compound & space group & case & functional & remark & V/N [Å³/atom] & experiment \\
\hline
Ag$_{3}$V & Pm$\bar{3}$m & - & WC & - & 16.8 & - \\
Ge$_{5}$S$_{2}$SeTe$_{2}$ & R$\bar{3}$m & - & PET-MAD-S 1.6 (machine-learned potential) & - & 23.1 & - \\
PdCoPt$_{6}$Fe$_{8}$ & P$\bar{1}$ & at 5 GPa & r2SCAN & - & 13.3 & - \\
Ta$_{4}$W & C2/m & - & PBEsol & - & 17.2 & - \\
SrBaGeAs$_{2}$ & P2$_{1}$ & - & PBEsol & - & 28.7 & - \\
SrPb2Hf3O9 & Cmmm & - & MACE-MPA-0 (machine-learned potential) & - & 14.3 & - \\
GaPt$_{4}$Y$_{4}$ & C2/m & - & r2SCAN & - & 21.6 & - \\
BiInTi$_{6}$ & Pm$\bar{3}$ & - & PET-MAD-S 1.6 (machine-learned potential) & - & 18.2 & - \\
CuBiSrS$_{2}$Se & Cmcm & - & PET-OMat-S (machine-learned potential) & - & 24.4 & - \\
Sn$_{2}$CuO$_{3}$ & P4mm & -0.75% uniaxial strain along [110] & r2SCAN+D3(BJ) & - & 15.9 & - \\
Ba$_{5}$As$_{2}$OSe & P4/mmm & - & WC & - & 33.7 & - \\
Sn2As2Se5 & P-3m1 & - & r2SCAN+D3(BJ) & - & 24.5 & - \\
Zr$_{5}$C$_{4}$O & Immm & - & r2SCAN & - & 12.9 & - \\
PdNiPt$_{10}$ & P2/m & - & PET-OMat-S (machine-learned potential) & - & 15.4 & - \\
C$_{4}$H$_{10}$O & P1 & at 3 GPa & r2SCAN+D3(BJ) & - & 6.3 & C4H10O (P1) at ambient pressure: volume 7.99 Å³/atom (110 K, diffraction) \\
Cu$_{3}$LiNa$_{2}$C$_{6}$ & R32 & - & r2SCAN & - & 18.3 & - \\
Co$_{10}$VTa$_{5}$ & Immm & -1.5% biaxial strain in the (001) plane & PET-OMat-S (machine-learned potential) & - & 12.7 & - \\
cubic Laves phase Co$_{2}$Sc & - & - & LDA & doubtful & 12.3 & volume 13.63 Å³/atom (diffraction) \\
Zr$_{3}$O & P6$_{3}$22 & at 15 GPa & PBEsol & - & 16.0 & Zr3O (R-3c) at ambient pressure: volume 17.83 Å³/atom (diffraction) \\
SnGeSi$_{8}$ & Imm2 & - & PET-OMat-S (machine-learned potential) & - & 22.0 & - \\
Nb$_{2}$Pb$_{4}$O$_{9}$ & P6$_{3}$/m & - & HSE06 & - & 16.1 & - \\
Ni$_{8}$As$_{2}$P & C2/m & -1.6% biaxial strain in the (001) plane & PBEsol & - & 11.1 & - \\
SnNi$_{5}$S$_{2}$ & I4/mmm & - & rev-vdW-DF2 & - & 14.4 & - \\
PtCs$_{4}$O$_{4}$ & C2/m & +3% biaxial strain in the (001) plane & SevenNet-0 (machine-learned potential) & - & 27.3 & - \\
AgFe2GaTe4 & Aem2 & - & PBEsol & not the ground state & 27.5 & - \\
Co$_{8}$MoNb$_{2}$Ta & P3m1 & at 5 GPa & PET-OMat-S (machine-learned potential) & - & 12.2 & - \\
Sr$_{3}$GeS & Pm$\bar{3}$m & - & BEEF-vdW & - & 36.2 & - \\
Ca3Ga2O6 & I4/mmm & - & SCAN & - & 12.2 & - \\
C$_{6}$H$_{6}$N$_{2}$O$_{2}$Te & P$\bar{1}$ & at 1.5 GPa & PET-OMat-S+D3(BJ) (machine-learned potential) & - & 10.2 & - \\
rock-salt SiC & Fm-3m & - & GFN1-xTB (tight binding) & - & 9.2 & SiC (R3m): volume 10.33 Å³/atom (diffraction) \\
Zn$_{2}$CaO$_{3}$ & Pmmn & - & PBEsol & - & 11.4 & - \\
face-centered cubic Ar & - & - & rVV10 & - & 34.3 & - \\